r2SCAN gives a substitutional Mg impurity at the vanadium site in Ca3V2O8 (calcium orthovanadate) (space group C2/m, no. 12) (1 in 8) a M_tot per cell of 3 Bohr magnetons and a highest spin moment of any atom of 0.777 Bohr magnetons.

rVV10 predicts that a substitutional Cd impurity at the Ag site in AgCN4H4 (space group P-1, no. 2) (1 in 4) (remark: doubtful: the cell isn't fully relaxed) has a M_tot per cell of 0.995 Bohr magnetons and a highest spin moment of any atom of 0.169 Bohr magnetons.

In the lab, MgTiO3 (R-3) shows a band gap of 3.7 eV (298 K). GLLB-SC gives LiNbO3-type magnesium titanate (space group R3c, no. 161) a calculated largest Eg near the Fermi energy of 5.861 eV and a calculated HOMO-LUMO energy gap ΔEHL of 5.861 eV.

r2SCAN predicts that a (110) slab of CrMn2Co intermetallic (space group P4/mmm, no. 123) (6.0 Å film) (remark: doubtful) has a magnetic moment of 1.27 μB per atom.

DD-PBE0 gives a substitutional O impurity at the F site (next to 1 Na and 2 Y) in sodium lithium yttrium fluoride NaLiY2F8 (space group Cmcm, no. 63) (1 in 16) (remark: doubtful) a calculated largest Eg near the Fermi energy of 7.545 eV.

r2SCAN predicts that CsNaLaRuO6 (space group F-43m) has a volume per atom of 15.6 A^3/atom.

rev-vdW-DF2 gives a neutral Te vacancy (site 3 of 4) in TaWSe2Te2 (space group P3m1) (36-atom cell, from the pure elements) (remark: doubtful: it includes the strain energy of another functional's geometry) an energy of formation of 2.35 eV.

r2SCAN predicts that the yttrium bismuth oxide YBiO4 (space group P2/c, no. 13) has a volume per atom of 13.1 A^3/atom.

HISS gives a (101) slab of V8Sn intermetallic (space group I4/mmm, no. 139) (8.6 Å film) a density of states N(E) averaged over approximately EF ± 0.2 eV of 0.559 states/eV per atom.

v2-sregTM gives a (001) slab of Ce2Ni2Sn intermetallic (space group Immm, no. 71) (3.9 Å film) a magnetic moment of 0.43 μB per atom.

WC predicts that a (100) slab of tin mercury selenide SnHg3Se4 (space group I-42m, no. 121) (6.3 Å film) has a calculated bandgap of 1.17 eV.

rMS-RPBEl gives Sn2SbSe4 (space group Fdd2, no. 43) a density of states N(E) averaged over approximately EF ± 0.4 eV of 0.319 states/eV per atom.

WC gives Pt substituting for V in A15 V3Pd (space group Pm-3n) (1 in 24) a density of states N(E) averaged over approximately EF ± 0.4 eV of 1.265 states/eV per atom.

r2SCAN+D3(BJ) predicts that a 2D slab of Hf2S3Se (space group Pm, no. 6) (2 layers) has an E_vac − E_CBM of 5.07 eV.

r2SCAN predicts that RbAlF2Cl2 (space group P4/mmm, no. 123) has a Hill-averaged shear modulus GH of 37.82 GPa, a Hill Young's modulus EH of 93.45 GPa, a single-crystal elastic constant C11 of 137.0 GPa, a single-crystal elastic constant C12 of 23.04 GPa, a single-crystal elastic constant C13 of 32.06 GPa and a single-crystal elastic constant C33 of 88.93 GPa.

In experiments on GaS (3-layer polytype, R-3m), the band gap is 2.55 eV (film, room-temperature photoluminescence). rVV10 gives a substitutional Al impurity at the Ga site in GaS (gallium(II) sulfide) (space group R-3m, no. 166) (7.14% Al) a calculated largest Eg near the Fermi energy of 1.092 eV and a calculated HOMO-LUMO energy gap ΔEHL of 1.092 eV.